Computed values

[r2SCAN+rVV10] Bi3SbTe6 (space group R3m): density = 7.25 g/cc, formation energy ΔEcp relative to the most competing phases = 1 meV atom⁻¹, cohesive energy (E_coh) = 2.75 eV atom⁻¹
[r2SCAN] Hf9W4Se (space group P63/mmc): incompressibility = 141 GPa
[r2SCAN] Ag3Al (space group P63/mmc): G-modulus = 24 GPa, Young's modulus of elasticity = 66 GPa
[HSE06] scheelite O4SrW, temperature: 300: largest eigenvalue of the κl tensor at 300 K (HSE06 + BTE) = 2.60 W/(m K), mean lattice contribution to the thermal conductivity at 300 K with all elements monoisotopic (Boltzmann equation, HSE06) = 2.58 W/(m K), HSE06-BTE ratio of four-phonon to total scattering for heat-conducting modes at T = 300 K = 7.4 %, phonon MFP at 50% of cumulative κL at 300 K from the HSE06 Boltzmann transport equation = 14.7 nm, a-axis lattice thermal conductivity at 300 K (BTE, HSE06) = 2.60 W/(m K), lattice thermal conductivity along the b axis at 300 K from the Boltzmann transport equation with HSE06 = 2.60 W/(m K); vs measured: thermal conductivity 3.133 W/(m K) (in the basal plane, 303.15 K, laser flash diffusivity with DSC specific heat)
[r2SCAN] B4Ga8O18 (space group Cm): G-modulus = 70 GPa, Young's modulus of elasticity = 182 GPa
[r2SCAN+U] Ba2MoO4 (space group Immm) (remark: the magnetic order is undecided): largest atomic magnetic moment = 1.08 μ_B, magnetic polarization J = 0.00 T, absolute spin polarisation at the Fermi level = 0.00 %
[r2SCAN] pseudocubic P4Si3 (space group P-43m): G-modulus = 62 GPa, Young's modulus of elasticity = 146 GPa
[Meep, on r2SCAN] InNi2Zr2 (space group P4/mbm): 365 nm extinction ratio as a wire-grid polarizer = 31.0 dB, wire-grid polarizer transmittance at 365 nm = 67 %
[r2SCAN] TiVTc2 (space group Fm-3m): net spin moment = 0.00 Bohr magnetons per atom
[HSE06] GeO4Zn2 (space group Imma): net spin moment = 0.00 Bohr magnetons per atom
[HSE06] In2AlP3 (space group I-4m2): a-axis lattice thermal conductivity at 300 K (BTE, HSE06) = 40.27 W/(m K), lattice thermal conductivity along the b axis at 300 K from the Boltzmann transport equation with HSE06 = 40.27 W/(m K), lattice thermal conductivity along the c axis at 300 K (BTE, HSE06) = 28.08 W/(m K), phonon MFP at 50% of cumulative κL at 300 K from the HSE06 Boltzmann transport equation = 593.5 nm, mean lattice contribution to the thermal conductivity at 300 K with all elements monoisotopic (Boltzmann equation, HSE06) = 36.31 W/(m K), HSE06-BTE ratio of four-phonon to total scattering for heat-conducting modes at T = 300 K = 11.0 %
[Boltzmann equation in r2SCAN] Ga2SiTe (space group I-42d): coherence fraction κC/(κP + κC) at 300 K from r2SCAN BTE calculations = 0.86 %, lattice thermal conductivity anisotropy ratio κ_max/κ_min at 300 K (BTE, r2SCAN) = 1.12, lowest directional κL at 300 K (r2SCAN, phonon BTE) = 10.89 W/(m K), mean phonon Γ/ω at 300 K (r2SCAN BTE) = 0.58 %, average lattice thermal conductivity at 300 K (r2SCAN) = 11.8 W/(m K)